DFT results

Formula  Space group  Case  Theory  Result  lab value
SnGe4Te5  Cm  -  GGA-PBEsol  unit cell dimension a 7.419 Å; lattice constant b 4.206 Å; c 17.43 Å; theoretical density 6.449 g/cc; average nearest-neighbor distance ⟨dNN⟩ 2.859 Å; conventional unit-cell parameter β 97.43 degrees  -
NbTa4N5  Amm2  O_{N} center (site 4 of 5), 10% O-doped  GGA-PBEsol  unit cell dimension a 2.878 Å; lattice constant b 2.929 Å; c 25.33 Å; ⟨d⟩ from the doped site to its 6 NNs 2.233 Å; change in average atomic volume 0.225 %  -
InB2N3  P3m1  Sn_{In} center (site 2 of 2), substitution level 1/8  GGA-PBEsol  unit cell dimension a 2.841 Å; c 14.87 Å; ⟨d⟩ from the doped site to its 4 NNs 2.058 Å; change in average atomic volume 0.115 %  -
Sn2PbSSe2  P3m1  -  r²SCAN  unit cell dimension a 4.246 Å; c 10.40 Å  -
Se  P3121  -2.25% biaxial strain in the (0001) plane  GGA-PBEsol  unit cell dimension a 3.974 Å; c 5.171 Å  unstrained Se (A8, P3121): a = 4.35, c = 4.96 Å
AuBiAsCl  R3m  -  PBE+D3(BJ)  unit cell dimension a 3.851 Å; c 23.36 Å; theoretical density 8.575 g/cc; average nearest-neighbor distance ⟨dNN⟩ 2.768 Å; average spacing between adjacent layers 7.786 Å  -
WNbS3Te  P3m1  Sb_{Nb} center, substitution level 1/4  PBE+D3(BJ)  unit cell dimension a 3.246 Å; c 12.99 Å; ⟨d⟩ from the doped site to its 3 NNs 2.481 Å; change in average atomic volume 2.909 %  -
MoWS2Te2  P3m1  Se_{S} center (next to 3 W), substitution level 1/8  PBE+D3(BJ)  unit cell dimension a 3.327 Å; c 12.87 Å; ⟨d⟩ from the doped site to its 3 NNs 2.545 Å; change in average atomic volume 1.059 %  -
YB6  Pm-3m  -  GGA-PBE  unit cell dimension a 4.098 Å  a = 4.1 Å (cubic)
Sn2GeSi5  P-42m  -  r²SCAN  unit cell dimension a 5.735 Å; c 5.780 Å  -
SnSiGe2  P-4m2  C substituting for Ge, 1 in 16  r²SCAN  unit cell dimension a 4.057 Å; c 5.790 Å; ⟨d⟩ from the doped site to its 4 NNs 2.138 Å; change in average atomic volume -3.804 %  -
hexagonal Ag2O  P-3m1  Hg substituting for Ag, 1 in 18  r²SCAN  unit cell dimension a 3.184 Å; c 4.910 Å; ⟨d⟩ from the doped site to its 3 NNs 2.334 Å; change in average atomic volume 1.020 %  -
ReWO6  P4/mmm  Cl_{O} center (next to 2 W), 4.17% Cl-doped  GGA-PBEsol  unit cell dimension a 5.324 Å; c 3.840 Å; ⟨d⟩ from the doped site to its 2 NNs 2.376 Å; change in average atomic volume 0.183 %  -
AlGa2InO6  R3  Ge_{In} center, substitution level 1/4  GGA-PBEsol  unit cell dimension a 5.059 Å; c 13.57 Å; ⟨d⟩ from the doped site to its 6 NNs 2.071 Å; change in average atomic volume -0.484 %  -
IrTaSi  Pnma  -  GGA-PBE  unit cell dimension a 6.426 Å; lattice constant b 3.811 Å; c 7.327 Å; theoretical density 14.85 g/cc; average nearest-neighbor distance ⟨dNN⟩ 2.498 Å; minimum atomic pair distance r_min 2.410 Å  a = 6.381, b = 3.787, c = 7.268 Å (diffraction, on the paper's own axes)
SnSi3  C2/m  Bi_{Sn} center, substitution level 1/8  GGA-PBE  unit cell dimension a 15.24 Å; lattice constant b 3.993 Å; c 7.092 Å; ⟨d⟩ from the doped site to its 4 NNs 2.755 Å; change in average atomic volume 0.732 %  -